At the PBE0 level, zinc-blende CdTe (#216) (at 4 GPa) shows a computed bandgap energy of 2.4 eV. When CdTe (zincblende, F-43m) at ambient pressure is measured, the band gap is 1.56 eV (300 K). At the PBE+D3 level, LiI (Fm-3m) shows a computed bandgap energy of 4.3 eV. Measurements on LiI (Fm-3m) find a band gap of 5.9 eV. At the GW (G0W0 from PBE) level, antifluorite Li2S (#225) (-3% uniaxial strain along [111], other dimensions held) shows a computed bandgap energy of 5.0 eV. At the GW (G0W0 from PBE) level, InBN2 (#115) (-1% biaxial strain in the (110) plane) shows a computed bandgap energy of 1.6 eV. At the PW91 level, SnAuPdSb (#156) shows a computed bandgap energy of 0.0 eV. At the HSE06 level, KI (#225) shows a computed bandgap energy of 5.1 eV. Experimentally, it has a band gap of 6.34 eV (rock salt, mostly low-temperature values). According to GGA-PBEsol, ordered Ga0.5In0.5N (#166) has a computed bandgap energy of 0.5 eV. Measurements on Ga0.5In0.5N (alloy, wurtzite, P63mc) find a band gap of 1.75 eV (film, 295 K, optical absorption). According to GW (G0W0 from PBEsol), O3-RhNaO2 (-4.5% biaxial strain in the (0001) plane) has a computed bandgap energy of 2.7 eV. Experimentally, unstrained RhNaO2 (R-3m) has a band gap of 1.8 eV (298 K, UV-vis diffuse reflectance). According to PBE0@PBE, CaCN2 (#166) has a computed bandgap energy of 5.6 eV. At the GW (G0W0 from PBE) level, ordered AlAs0.25P0.75 (#215) shows a computed bandgap energy of 1.9 eV. At the LDA level, antifluorite Mg2Si (-0.5% biaxial strain in the (110) plane) (remark: doubtful: the gap is so narrow that the bands may be crossed or inverted) shows a computed bandgap energy of 0.1 eV. In the lab, unstrained Mg2Si (antifluorite, Fm-3m) shows a band gap of 0.77 eV (0 K, indirect). According to r²SCAN, MoVNb (#107) has a computed bandgap energy of 0.0 eV. According to HSEsol, hexagonal NiS has a computed bandgap energy of 0.0 eV. In the lab, it shows a band gap of 0.15 eV (hexagonal NiAs-type, low-temperature phase, single crystal, optical reflectivity). At the HSE06@PBE level, AlIn2N3 (#164) shows a computed bandgap energy of 2.2 eV. At the HSE06@PBE level, chalcopyrite LiGaTe2 (I-42d) (at 2 GPa) shows a computed bandgap energy of 2.3 eV. Experimentally, LiGaTe2 (chalcopyrite, I-42d) at ambient pressure has a band gap of 2.41 eV (single crystal, 298 K). According to HSE06@PBE, zinc-blende GaN (#216) has a computed bandgap energy of 3.0 eV. In the lab, it shows a band gap of 3.3 eV (zincblende, 0 K). According to r²SCAN, Nb2Hf2C3 (I4/mmm) has a computed bandgap energy of 0.0 eV. According to GGA-PBEsol, zinc-blende SiC has a computed bandgap energy of 1.2 eV. Experimentally, SiC (F-43m) has a band gap of 2.36 eV (3C, approximate). According to vdW-DF-cx, TiAl (#194) has a computed bandgap energy of 0.0 eV. Experimentally, TiAl (phase not stated) has a band gap of 0 eV (metallic, no gap). At the GW (G0W0 from PBE) level, ZB InP (+2% biaxial strain in the (110) plane) shows a computed bandgap energy of 0.9 eV. Experimentally, unstrained InP (zincblende, F-43m) has a band gap of 1.29 eV (300 K). At the B3LYP level, rock-salt PbTe (#225) shows a computed bandgap energy of 1.7 eV. In experiments on it, the band gap is 0.3 eV (rock-salt). At the HSE06 level, NaYS2 (R-3m) (on the lattice of NaInS2) shows a computed bandgap energy of 2.9 eV. Experimentally, NaYS2 (R-3m) has a band gap of 4.01 eV (doped, band edge in photoluminescence excitation). According to HSE06, rock-salt PbSe (#225) has a computed bandgap energy of 0.7 eV. Experiment gives it a band gap of 0.26 eV (295 K, optical absorption edge). According to HSE06+D3(BJ), wurtzite AlN (P63mc) (+0.5% biaxial strain in the (10-10) plane) has a computed bandgap energy of 5.5 eV. Experimentally, unstrained AlN (2H, P63mc) has a band gap of 6.2 eV (300 K).